We ran HSEsol on tungstic oxide [I-42d, No. 122] and found that its net spin moment is 0.00 μB per atom.
When CsGa2RuO6 [Cmcm, No. 63] is calculated with r2SCAN+rVV10, the net spin moment is 0.00 μB per atom.
We ran r2SCAN+rVV10 on KLa3Te4 [P63/mmc] (metal: K) and found that its cathodic limit vs. K is 0.32 V, its specific capacity for the first step of reduction by potassium is 28 mAh/g, its Vox vs. K is 1.21 V and its theoretical K capacity of the first oxidation plateau is 18 mAh/g.
When Tl2SrTe2 [R-3m] is calculated with HSE06, the theoretical minimum direct energy gap is 1.91 eV and the theoretical fundamental gap including spin–orbit effects is 1.28 eV.
In experiments on ScBO3 (R-3c), the volume is 9.93 Å³/atom (diffraction). We ran r²SCAN on scandium orthoborate [Cmcm, No. 63] and found that its V/N is 9.5 Å^3/atom.
We ran r2SCAN+rVV10 on Cs2RbCuWTeS4 [P21/m, No. 11] and found that its mass per unit volume is 4.13 g/cm^3 and its E_compound − E_competing phases is 49 meV atom⁻¹.
When CoMn2V3O8 [R-3m] is calculated with r²SCAN, the shear modulus of elasticity is 48 GPa and the Young's modulus is 131 GPa.
We ran r²SCAN on the (0 0 1) Ti3Co4Be7Si surface [Immm, No. 71] (spin-restricted) and found that its E_surf is 2.44 J/m^2.
We ran r²SCAN on disilicon trioxide [R-3c, No. 167] and found that its bulk modulus B is 40 GPa.
We ran HSEsol on Ba2LuHfHO5 [P4/mmm] and found that its theoretical minimum direct energy gap is 4.86 eV, its mass per unit volume is 8.03 g/cm^3 and its E_compound − E_competing phases is 35 meV atom⁻¹.
When the (10-12) BiZnAsO6 surface [P-31c, No. 163] is calculated with r²SCAN, the E_surf is 0.60 J/m^2.
Experiment gives VN (Fm-3m) a shear modulus of 159 GPa (isotropic average). Experiment gives VN (NaCl type, Fm-3m) a Young's modulus of 357 GPa. We ran r²SCAN on vanadium(III) nitride [P63/mmc, No. 194] and found that its shear modulus of elasticity is 231 GPa and its Young's modulus is 567 GPa.
We ran r²SCAN on TaWCuAl3 [P63mc, No. 186] and found that its mass per unit volume is 9.84 g/cm^3, its E_compound − E_competing phases is 17 meV atom⁻¹, its cohesive energy (E_coh) is 5.38 eV per atom and its density of states at the Fermi level is 0.25 per eV per atom.
We ran r²SCAN on LiHf3Al2 [Fd-3m, No. 227] and found that its V/N is 18.5 Å^3/atom.
We ran HSE06 on schmitterite (uranyl tellurite) and found that its theoretical band gap is 3.86 eV.
We ran r2SCAN+rVV10 on CsLiTe [P4/nmm] and found that its bulk modulus B is 19 GPa.
We ran the study of adsorption in HSE06 (starting from r2SCAN's structures) on the (0 1 0) nickel tungsten oxide surface [P2/c, No. 13] and found that its ΔE_ads(H2O) at the HSE06 level is -0.80 eV, its ΔE_ads(NH3) at the HSE06 level is -0.99 eV and its E_ads(H2O) − E_ads(NH3) (HSE06) is 0.18 eV.
When aluminium antimonate [Cmmm, No. 65] is calculated with r²SCAN, the mass per unit volume is 5.77 g/cm^3, the E_compound − E_competing phases is 8 meV atom⁻¹ and the cohesive energy (E_coh) is 5.22 eV per atom.
We ran r²SCAN on Y2CdGa3Ge [P-3m1, No. 164] and found that its mass per unit volume is 6.28 g/cm^3, its E_compound − E_competing phases is 30 meV atom⁻¹, its cohesive energy (E_coh) is 3.72 eV per atom and its density of states at the Fermi level is 0.36 per eV per atom.
We ran r2SCAN+rVV10 on the (1 1 0) La3CSb surface [Pm-3m, No. 221] and found that its E_surf is 0.90 J/m^2.
When hydrogen at an interstitial site (H_{i}) in Zr2GaSb3 [P-4m2, No. 115] is calculated with r²SCAN, the H binding energy (one added atom) is 0.15 eV, the ΔV on adding one H atom is 3.0 Å³ and the change in total magnetic moment of the cell on adding one H atom is 0.00 μB.
When Ba2PbHfO6 [Fm-3m, No. 225] is calculated with r²SCAN, the V/N is 15.1 Å^3/atom.
When GdAs31Te16Se32 [Cm, No. 8] is calculated with r2SCAN+rVV10, the bulk modulus B is 26 GPa.
When CsTlZnB2O5 [P1, No. 1] is calculated with r²SCAN, the net spin moment is 0.00 μB per atom.
When scheelite-type hafnium germanate is calculated with G0W0 from r2SCAN (with r2SCAN's spin-orbit coupling added), the theoretical difference between the direct and fundamental band gaps (G0W0+SOC) is 0.11 eV.
We ran r2SCAN+rVV10 on TaNbSi4 [Amm2, No. 38] and found that its net spin moment is 0.00 μB per atom.
We ran r²SCAN on MgRu4Ga12 [Amm2, No. 38] and found that its V/N is 16.8 Å^3/atom.
When HfW3Cl10 [Pnnm, No. 58] is calculated with HSE06, the theoretical band gap is 3.84 eV.
When Mg3Ni5Pt [P6322, No. 182] is calculated with r²SCAN, the formation energy is -0.28 eV per atom.
When the (2 1 1) Al5GeP4 surface [I-4, No. 82] is calculated with PBEsol, the E_surf is 0.86 J/m^2.
When GaNb4S9 [P3m1, No. 156] is calculated with r2SCAN+rVV10 (remark: the magnetic order is undecided), the maximum local magnetic moment is 0.11 μB, the μ_0M_s is 0.02 T and the magnitude of the spin polarisation of the Fermi-level density of states is 17 %.
When Ti6Pd16Al7 [Fm-3m, No. 225] is calculated with LDA, the bulk modulus B is 183 GPa.